Simulation summary

Within DFT-HSE06, CsSnICl2 in P2_1/m, No. 11 is found to have a theoretical least direct gap of 2.97 eV, a theoretical band gap with spin-orbit coupling of 2.84 eV and a theoretical least direct gap with spin-orbit coupling of 2.84 eV.

americium dibromide (AmBr2) in Pnma, No. 62 was studied in DFT-HSE06, where its theoretical least direct gap equals 2.27 eV and its theoretical band gap with spin-orbit coupling equals 1.78 eV.

Within DFT-HSE06, C5H5NS in P2_1/c, No. 14 is found to have a theoretical least direct gap of 3.36 eV and a theoretical band gap with spin-orbit coupling of 3.26 eV.

Within DFT-HSE06, C11H7ClO3 in P-1, No. 2 is found to have a theoretical least direct gap of 3.90 eV and a theoretical band gap with spin-orbit coupling of 3.87 eV.

the cerium yttrium sulfide CeYS3 in Pnma, No. 62 was studied in DFT-r2SCAN, where its theoretical least direct gap equals 0.17 eV.

the lanthanum scandium aluminum oxide La2ScAlO6 in P2_1/c, No. 14 was studied in DFT-HSE06, where its theoretical least direct gap equals 5.93 eV and its theoretical band gap with spin-orbit coupling equals 5.92 eV.

Within DFT-HSE06, Cs3Pr2TbTe6 in C2/m (remark: 4f levels left out) is found to have a theoretical least direct gap of 2.43 eV, a theoretical band gap with spin-orbit coupling of 1.60 eV and a theoretical least direct gap with spin-orbit coupling of 2.31 eV.

the potassium magnesium telluride K2MgTe2 in Ibam, No. 72 was studied in DFT-HSE06, where its theoretical least direct gap equals 3.41 eV, its theoretical band gap with spin-orbit coupling equals 3.16 eV and its theoretical least direct gap with spin-orbit coupling equals 3.16 eV.

Within DFT-HSE06, PbAs2Se4 in R-3m is found to have a theoretical least direct gap of 0.85 eV, a theoretical band gap with spin-orbit coupling of 0.73 eV and a theoretical least direct gap with spin-orbit coupling of 0.73 eV.

Within GW (G₀W₀@r2SCAN), strontium orthostannate (Sr2SnO4) in Cmce, No. 64 is found to have a theoretical least direct gap of 5.36 eV, a quasiparticle weight at valence top of 0.77, a quasiparticle weight at conduction bottom of 0.84, a theoretical band gap with spin-orbit coupling of 5.25 eV and a theoretical least direct gap with spin-orbit coupling of 5.36 eV. When it is measured, the optical gap is 4.6 eV (roughly, at an unstated temperature, by optical absorption).

Within DFT-HSE06, Mg2FeTeO6 in P1, No. 1 is found to have a theoretical least direct gap of 2.03 eV and a theoretical band gap with spin-orbit coupling of 2.02 eV.

the strontium calcium bismuth sulfide Sr2Ca2Bi2S in I4/mmm, No. 139 was studied in DFT-HSE06, where its theoretical least direct gap equals 1.25 eV, its theoretical band gap with spin-orbit coupling equals 0.76 eV and its theoretical least direct gap with spin-orbit coupling equals 0.77 eV.